DFT-PBE gives a neutral H interstitial in Zn4S3O (P-43m) (32-atom cell, from the pure elements) a formation energy of 0.83 eV.
DFT-PBEsol gives GdCo2Ni3 (Cmmm) (remark: not the ground state) a D(E) averaged from about 0.4 eV below to about 0.4 eV above EF of 1.192 states/eV per atom, a spin polarization near the Fermi level of -48.38 %, a highest spin moment of any atom of 6.694 Bohr magnetons and an alloy formation enthalpy from the P6/mmm parent compounds GdCo5 and GdNi5 of 5.895 meV/atom.
r²SCAN+D4 gives a 2D form of Hg2AsI (R3m) (layer number N = 1) (remark: doubtful) a work function φ of 3.99 eV.
DFT-r2SCAN gives C substituting for As (site 5 of 6) in InGa2As3 (P3m1) (1 in 18) an energy of substitution of 2.44 eV.
rev-vdW-DF2 gives a 2D form of Sn2Ge2SeTe3 (Pm) (layer number N = 1) an effective mass of electrons of 0.29 m_0.
DFT-PBE gives the (11-20) surface of Al2AsSb (P3m1) (6.3 Å film) a mean nearest-neighbour distance of 2.514 Å, a film thickness measured between the outermost atomic centers of 4.911 Å and a minimum interatomic distance of 2.438 Å.
DFT-PBEsol gives rocksalt InN a lattice parameter along the a axis of 4.648 Å.
DFT-PBE predicts that the (100) surface of SrCdSi3 (I4mm) (7.0 Å film) has a surface formation energy of 0.45 J m-2.
DFT-PBE gives Sb substituting for Ge in Ge3N4 (I-43d) (1 in 12) an energy of substitution of 3.02 eV.
PET-OMAD-S+D3(BJ) (machine-learned potential) gives a 2D form of CdZnCl4 (C2/m) (layer number N = 1) a formation energy of -1.10 eV/atom.
PET-OMat-S (machine-learned potential) predicts that IrCu3Al5 (Imm2) has a bulk modulus K of 110 GPa.
DFT-PBEsol predicts that a sheet of Mo4Se5STe2 (remark: doubtful) has an ionization potential of 5.15 eV.
r²SCAN+rVV10 predicts that a Sb dopant on a Si site (Sb_Si) in NiSi2 (Fm-3m) (substitution level 1/16) has an energy of substitution of 2.02 eV.
HSE06@PBE gives a 2D form of orthorhombic GeSe (layer number N = 1) a theoretical minimum direct band gap of 1.588 eV. Experiment gives GeSe (Pnma) a smallest direct gap of 1.52 eV (nanostructure, 4 layers, diffuse reflectance).
vdW-DF-cx predicts that a 2D form of Bi2Te3 (R-3m) (layer count 2) has a CBM depth below vacuum of 4.53 eV. Experiment gives Bi2Te3 (R-3m) an electron affinity of 5.2 eV.
DFT-PBE gives CuSeO4 (Cmcm) (remark: doubtful: it includes the strain energy of another functional's geometry) a formation energy of -0.44 eV/atom. In experiments on CuSeO4 (phase not stated), the formation enthalpy is -114.36 kcal/mol (298 K).